First-principles data

## NaClO2 (C2/c, #15)
HSE06, on the structure from r2SCAN, of the electrons alone, at long wavelengths results
birefringence Δn calculated with HSE06: 0.247
index of refraction calculated with HSE06: 1.561

## CsAsSe2 (P21/c)
r2SCAN+rVV10 results
volume: 36.2 Å^3/atom
measured: CsAsSe2 (Pbca): volume = 34.04 Å³/atom (diffraction)

## KCuO2 (Cmcm, #63)
DFT-r2SCAN results
average sound velocity v_m: 2.33 km/s
maximum speed of sound in any direction: 8.07 km/s
slowest speed of sound in any crystal direction: 1.69 km/s
polycrystalline specific acoustic impedance ρv_L: 14.7 MRayl
amorphous limit of the lattice thermal conductivity at room temperature from the Cahill model: 0.73 W m-1 K-1

## AgSbO3 (R-3c, #167), temperature: 300
DFT-r2SCAN results
maximum directional lattice thermal conductivity at room temperature from the Boltzmann transport equation with r2SCAN: 7.38 W m-1 K-1
lowest principal lattice thermal conductivity at room temperature from the phonon Boltzmann equation with r2SCAN force constants: 7.05 W m-1 K-1
ratio of maximum to minimum directional lattice thermal conductivity at room temperature from the Boltzmann transport equation with the r2SCAN functional: 1.05
direction-averaged phonon thermal conductivity of the isotopically pure crystal at room temperature from the Boltzmann transport equation with r2SCAN: 7.19 W m-1 K-1
mean phonon Γ/ω (r2SCAN, 300 K): 2.2 %
Wigner coherence term as a fraction of the total lattice thermal conductivity at room temperature (r2SCAN, Boltzmann transport): 6 %

## ErS (Fm-3m)
DFT-r2SCAN results
remark: 4f levels left out
computed bandgap energy: 0.00 eV

## Na5LiBi2 (P4/mmm)
r2SCAN+rVV10 results
formation energy per atom: -0.46 eV per atom

## MgTiB4 (P6/mmm, #191)
DFT-r2SCAN results
computed bandgap energy: 0.00 eV

## SiClF2 (P2_1/c, #14)
r2SCAN+rVV10 results
computed Kane parameter E_p for the transition across the lowest direct bandgap: 2.20 eV

## LuSBr (Pbcn, #60)
r2SCAN+D4 results
volume: 32.1 Å^3/atom

## Hf2SnN MAX phase
DFT-r2SCAN results
electrical resistivity of a square nanowire 8 nm wide at room temperature (r2SCAN): 22.2 μΩ cm

## Bi2SeCl (R-3m, #166)
DFT-r2SCAN results
maximum p-type power factor along the best axis at room temperature (τ = 10 fs): 19.9 μW/(cm K²)
n-type conductivity mass at room temperature and a doping level of 10²⁰ cm⁻³: 0.56 m_0
inertial (conductivity) effective mass at room temperature with 10²⁰ holes/cm³: 0.39 m_0
two-signed thermopower at room temperature: -22 uV/K
n-type Fermi surface complexity factor N_v*K* at 10²⁰ cm⁻³ and 300 K: 6.2

## ScHI2 (Immm)
r2SCAN+rVV10 results
formation energy per atom: -1.05 eV per atom